Simulation summary

Formula	Symmetry	System	Theory	Remark	Calculated band gap [eV]	measured
orthorhombic PdS2	Pbca	(010) surface, 11.2 Å film	PBEsol	-	0.00	bulk PdS2 (Pbca): band gap 0.7 eV
HfSn2S5Se	#8	two-dimensional (2D) nanosheet, 1L nanosheet	HSE06@PBE	-	1.40	-
MgZnO2	#156	-	PBE+D3(BJ)	-	1.75	Mg0.5Zn0.5O (alloy): band gap 4.5 eV (film)
Ga3PAsSb	#8	-	PBEsol	-	0.00	-
In2GaSb3	I-4m2	(100) surface, 9.2 Å film	PBE	-	0.48	-
GeSb2Se4	#160	-	HSE06	doubtful: the step to a band edge, which was taken from another method's bands, may not hold here	0.33	-
(110)-oriented Cu4OSe surface	#215	t_film = 6.6 Å	r2SCAN+rVV10	-	0.72	-
CdTeMoO6	#113	two-dimensional (2D) nanosheet, 1L nanosheet	PBEsol	-	3.04	bulk CdTeMoO6 (tetragonal, P-421m): band gap 3.59 eV